Crystal	Symmetry	Case	Theory	Remark	Result	expt.
TiFe4In	#216	neutral Ti on the In site, 24-atom cell	MGGAC	doubtful	density of states within about 0.4 eV of the Fermi level 0.663 states/eV per atom; spin polarisation near the Fermi level -30.68 %; net spin moment of the cell 31.26 μB; largest spin moment on one atom 2.580 μB	-
TiRh5As	#123	-	HISS	-	density of states within about 0.4 eV of the Fermi level 0.455 states/eV per atom	-
Y3AlN	Pm-3m	Pb substituting for Al, 1 in 7	LDA	-	density of states within about 0.4 eV of the Fermi level 0.409 states/eV per atom	-
L12 TaCo3	Pm-3m	Bi substituting for Ta, 1 in 8	optPBE-vdW	-	density of states within about 0.4 eV of the Fermi level 1.163 states/eV per atom	-
La4PtPd3	Pmm2	-	r2SCAN+D3(BJ)-ATM+SOC	-	density of states within about 0.4 eV of the Fermi level 0.739 states/eV per atom	-
YFe2SiP	#107	-	HSE06	-	density of states within about 0.4 eV of the Fermi level 0.354 states/eV per atom	-
MnGaGe	#129	Zn substitutional on Ga, 1 in 8	r2SCAN+rVV10	-	density of states within about 0.4 eV of the Fermi level 0.444 states/eV per atom; spin polarisation near the Fermi level -20.16 %; net spin moment of the cell 25.39 μB; largest spin moment on one atom 3.397 μB	-
Fe3PtN	#166	P substitutional on N, 1 in 7	r2SCAN+rVV10	-	density of states within about 0.4 eV of the Fermi level 0.638 states/eV per atom; spin polarisation near the Fermi level -69.77 %; net spin moment of the cell 61.01 μB; largest spin moment on one atom 2.787 μB	-
V5S4	I4/m	Ru substituting for V (7-fold site), 20% Ru	r2SCAN+D3(BJ)	-	density of states within about 0.4 eV of the Fermi level 0.580 states/eV per atom	-
HfFeRhIn	F-43m	neutral Hf-on-In antisite, 32-atom cell	PBEsol	-	density of states within about 0.4 eV of the Fermi level 0.507 states/eV per atom	-
Y4Sc4CdIn23	#139	-	HSE06	-	density of states within about 0.4 eV of the Fermi level 0.371 states/eV per atom	-
BaCaMgAu2	#119	-	PBEsol	-	density of states within about 0.4 eV of the Fermi level 0.626 states/eV per atom	-
WRh6Sn	#123	-	rev-vdW-DF2	-	density of states within about 0.4 eV of the Fermi level 0.695 states/eV per atom	-
Ca2FeO3Br	#129	-	r2SCAN+rVV10	not the ground state	density of states within about 0.4 eV of the Fermi level 0.140 states/eV per atom; largest spin moment on one atom 3.753 μB	-
L12 Fe3Ge	-	-	HISS	-	density of states within about 0.4 eV of the Fermi level 0.358 states/eV per atom; spin polarisation near the Fermi level -31.74 %; largest spin moment on one atom 3.053 μB	ordered moment = 2.2 μB (for Fe, by magnetisation measurements)
Hf6NiSi2	P-62m	Al substituting for Si, 1 in 6	r2SCAN+SOC	-	density of states within about 0.4 eV of the Fermi level 0.786 states/eV per atom	-
Zr6GaBi	#200	Hf substitutional on Zr, 1 in 24	r²SCAN	-	density of states within about 0.4 eV of the Fermi level 1.141 states/eV per atom	-
PtAgCu6	#123	Pd substitutional on Ag, 1 in 4	PBEsol	-	density of states within about 0.4 eV of the Fermi level 0.312 states/eV per atom	-
In2TeSe	R-3m	neutral Se-on-Te antisite, 28-atom cell	PBEsol+D3(BJ)	-	density of states within about 0.4 eV of the Fermi level 0.486 states/eV per atom	-
Pd3Au2Al	#12	-	HSE06	-	density of states within about 0.4 eV of the Fermi level 0.220 states/eV per atom	-
ScPd2Zn3	P6/mmm	Pt substituting for Pd, 25% Pt	HSE06	-	density of states within about 0.4 eV of the Fermi level 0.449 states/eV per atom	-
Nb2W2S5Te3	#156	-	HSE06+D3(BJ)	-	density of states within about 0.4 eV of the Fermi level 0.389 states/eV per atom	-
WMo2VTe8	#1	neutral Te on the Mo site (site 2 of 2), 24-atom cell	v2-sregTM	-	density of states within about 0.4 eV of the Fermi level 0.282 states/eV per atom; spin polarisation near the Fermi level 5.04 %; net spin moment of the cell 1.834 μB; largest spin moment on one atom 1.358 μB	-
CoNiB	#43	Fe substitutional on Co, 1 in 8	r²SCAN	-	density of states within about 0.4 eV of the Fermi level 0.676 states/eV per atom; spin polarisation near the Fermi level -33.38 %; net spin moment of the cell 6.13 μB; largest spin moment on one atom 2.356 μB	-